Simulation summary

Crystal & Symmetry & Case & Theory & Remark & Result & observed \\
\hline
CrSe & P63/mmc & - & HSEsol & - & largest local magnetic moment (spin contribution) 3.518 Bohr magnetons & ordered moment = 2.9 μB (powder, for Cr, in the basal plane, neutron diffraction) \\
Au$_2$Eu$_2$Sr & R$\bar{3}$, no. 148 & - & PBE+U & - & largest local magnetic moment (spin contribution) 6.780 Bohr magnetons & - \\
MnBi2Se4 & - & sheet & HSE & - & largest local magnetic moment (spin contribution) 4.474 Bohr magnetons & - \\
CoF$_6$K$_2$Pd & P4/mmm, no. 123 & constrained to the K$_2$CoNiF$_6$ lattice & LDA & - & largest local magnetic moment (spin contribution) 2.341 Bohr magnetons & - \\
β-CrO$_4$P & Cmcm, no. 63 & - & LDA & not the ground state & largest local magnetic moment (spin contribution) 2.350 Bohr magnetons & ordered moment = 2.55 μB (for Cr, give or take 0.1, at 5 K, by neutron diffraction, on a powder) \\
CdMnSeTe & Cm, no. 8 & uniaxial [100] strain of +1.5% & LDA & - & largest local magnetic moment (spin contribution) 4.183 Bohr magnetons & - \\
orthorhombic CrVO4 & Cmcm & -1% uniaxial strain along [001] & PW91 & - & largest local magnetic moment (spin contribution) 2.906 Bohr magnetons & unstrained CrVO4 (Cmcm): ordered moment = 2.1 μB (powder, for Cr, 4.2 K, low-resolution neutron diffraction) \\
B$_2$GdOs & Pnma, no. 62 & - & PBE+U & - & largest local magnetic moment (spin contribution) 6.890 Bohr magnetons & - \\
Cu2NiF4 & Imma & - & r²SCAN & - & largest local magnetic moment (spin contribution) 1.720 Bohr magnetons & - \\
CuMn$_7$O$_{12}$Pt$_2$ & C2, no. 5 & - & PBE+U & - & largest local magnetic moment (spin contribution) 4.600 Bohr magnetons & - \\
BaYCuCoO5 & P4mm & - & GGA-PBEsol & - & largest local magnetic moment (spin contribution) 0.172 Bohr magnetons & - \\
BrCrS & Pmmn, no. 59 & under uniaxial strain of +1.6% in the [001] direction, other dimensions fixed & LDA & - & largest local magnetic moment (spin contribution) 2.672 Bohr magnetons; strain energy 0.396 meV/atom; uniaxial stress (+ tensile, − compressive) 0.367 GPa & unstrained BrCrS (orthorhombic FeOCl-type, Pmmn): ordered moment = 3.09 μB (for Cr, 1.8 K, neutron powder diffraction) \\
AlCr$_4$CuS$_8$ & F$\bar{4}$3m, no. 216 & -1.5% equibiaxial strain in (001) & r²SCAN & - & largest local magnetic moment (spin contribution) 2.740 Bohr magnetons & unstrained AlCr4CuS8 (F-43m): ordered moment = 2.2 μB (for Cr, 2 K, powder neutron diffraction) \\
Cr2F3Cl3 & - & sheet & GGA-PBEsol & - & largest local magnetic moment (spin contribution) 2.714 Bohr magnetons & - \\
F$_3$KMn & Pm$\bar{3}$m, no. 221 & constrained to the KCuF$_3$ lattice & GGA-PBE & - & largest local magnetic moment (spin contribution) 4.301 Bohr magnetons & unstrained F3KMn (perovskite, Pm-3m): ordered moment = 5 μB (for Mn) \\
Ni$_2$O$_4$Rb$_3$ & Cc, no. 9 & - & r²SCAN & - & largest local magnetic moment (spin contribution) 1.780 Bohr magnetons & - \\
HfO$_6$RuSn$_2$ & P4/mmm, no. 123 & - & HSE & - & largest local magnetic moment (spin contribution) 1.399 Bohr magnetons & - \\
CrInO$_3$ & R3c, no. 161 & (11$\bar{2}$0) in-plane biaxial strain of +2%, no out-of-plane cell relaxation & LDA & - & largest local magnetic moment (spin contribution) 3.047 Bohr magnetons & CrInO3 (Pnma): ordered moment = 2.5 μB (for Cr, at 1.5 K, by neutron diffraction, on a polycrystal) \\
ilmenite-type MnO$_3$Sn & - & -1.5% equibiaxial strain in (0001) & LDA+U & - & largest local magnetic moment (spin contribution) 4.605 Bohr magnetons & - \\
Ca$_2$CrO$_6$Ru & P4/mmm, no. 123 & - & PBE+U & - & largest local magnetic moment (spin contribution) 2.770 Bohr magnetons & - \\
Cr$_3$CsF$_{10}$ & Fm$\bar{3}$m, no. 225 & - & PBE+U & - & largest local magnetic moment (spin contribution) 3.000 Bohr magnetons & - \\
KMnZrF7 & Cmcm & - & r²SCAN & - & largest local magnetic moment (spin contribution) 4.640 Bohr magnetons & - \\
Gd2O2Se & I4/mmm & on the lattice of Gd2O2Te & WC & - & largest local magnetic moment (spin contribution) 6.884 Bohr magnetons & - \\
BaFe2HfO6 & R-3c & - & PBE+U & - & largest local magnetic moment (spin contribution) 4.250 Bohr magnetons & - \\